{"formula": "L10 PtCo", "xc": "DFT-HSE06", "DOS near EF (about ±0.4 eV) [states/eV per atom]": 0.441, "spin polarization around the Fermi energy [%]": -47.64, "max. atomic spin moment ms [μ_B]": 2.391, "experiment": "ordered moment 1.7 μB (for Co, on a powder)"}
{"formula": "Pt3In", "sg": "P63/mmc", "case": "neutral Pt vacancy, 24-atom cell", "xc": "DFT-HSE06", "DOS near EF (about ±0.4 eV) [states/eV per atom]": 0.534}